Calculated properties

When Be3SiB2 in Pn-3m is calculated with PBE, the mass density is 2.48 g/cc, the energy above the lowest-energy combination of other phases is 35 meV per atom, the cohesive energy per atom is 4.72 eV/atom and the density of states at the Fermi level is 0.06 per eV per atom.

We ran PBE on LiYPtPb in F-43m and found that its formation energy per atom is -0.74 eV/atom.

We ran r2SCAN on TaNiGe in Pnma and found that its shear modulus μ is 83 GPa and its Young's modulus (Y) is 221 GPa.

When HoLuS3 in R3 is calculated with r²SCAN+rVV10, the cell volume per atom is 25.0 Å³ per atom.

We ran PBE on Dy2GeTe in R-3m (remark: 4f moments left out) and found that its total magnetic moment per atom is 0.00 μB/atom.

We ran r2SCAN on MgAl2GeO6 in R3 and found that its calculated smallest direct band-gap energy Eg,dir is 5.37 eV.

When HfNi3Be2 in P6/mmm is calculated with r2SCAN, the total magnetic moment per atom is 0.00 μB/atom.

When Cs2AgCuCl6 in I4/mmm is calculated with HSEsol, the formation energy per atom is -1.23 eV/atom.

We ran r2SCAN on β-lithium nitride (temperature: 300, doping: 21) and found that its doping-optimized p-type power factor along the most favorable axis at 300 K for a 10 fs scattering time is 17.6 μW/(cm K²) and its p-type power factor anisotropy at 300 K (best-axis peak over worst-axis value at the same doping) is 2.5.

We ran r²SCAN+U on K2FeVO5 in C2 and found that its cell volume per atom is 17.5 Å³ per atom.

When RhGeTe in P21/c is calculated with HSE06, the calculated smallest direct band-gap energy Eg,dir is 1.01 eV.

We ran r2SCAN on BeF2 in Immm and found that its total magnetic moment per atom is 0.00 μB/atom.

When CsAl3F10 in Immm is calculated with r²SCAN+rVV10, the calculated smallest direct band-gap energy Eg,dir is 7.45 eV.

In the lab, B2O3 (P3121) shows a volume of 9.05 Å³/atom (diffraction). In the lab, B2O3 (phase not stated) shows a formation enthalpy of -302 kcal/mol (298 K, crystalline). We ran PBEsol on B2O3 in Fdd2 (compare: structure) and found that its PBEsol equilibrium volume is 13.07 Å³ per atom and its E_f (PBEsol) is -2.396 eV/atom.

When LiBaRhF6 in F-43m is calculated with r2SCAN, the mass density is 4.72 g/cc and the cohesive energy per atom is 4.53 eV/atom.

When LiZn2BO4 in I-42m is calculated with r2SCAN, the formation energy per atom is -2.07 eV/atom.

When LiSiB in Pnma is calculated with HSE06, the formation energy per atom is -0.08 eV/atom.

When YFe3Co2 in P6/mmm is calculated with PBE, the mass density is 7.19 g/cc, the energy above the lowest-energy combination of other phases is 14 meV per atom, the cohesive energy per atom is 4.92 eV/atom and the density of states at the Fermi level is 0.98 per eV per atom.

We ran r²SCAN+rVV10 on Ti2SBr4 in Cm and found that its formation energy per atom is -1.46 eV/atom.

Experiment gives CoF3 (R-3c) a volume of 12.09 Å³/atom (diffraction). When cobalt trifluoride in I4/mmm is calculated with r²SCAN+U, the cell volume per atom is 12.8 Å³ per atom.

We ran r2SCAN on La2Co2Te in P63/mmc (remark: the magnetic order is undecided) and found that its maximum on-site magnetic moment is 1.75 μB, its magnetic polarization J is 0.21 T, its abs(P(EF)) is 27 % and its magnetic energy difference ΔE = E_other − EFM (lowest-energy other order) is 2 meV per magnetic atom.

We ran r2SCAN on Nd2SbO2 in I4/mmm (remark: 4f moments left out) and found that its total magnetic moment per atom is 0.00 μB/atom.

When SmTbMn2O6 in P21/m is calculated with r²SCAN+U+rVV10, the cell volume per atom is 11.5 Å³ per atom.

When Ba2Co2Al2F3 in P4/nmm (no spin) is calculated with r2SCAN, the calculated band gap Eg is 0.00 eV.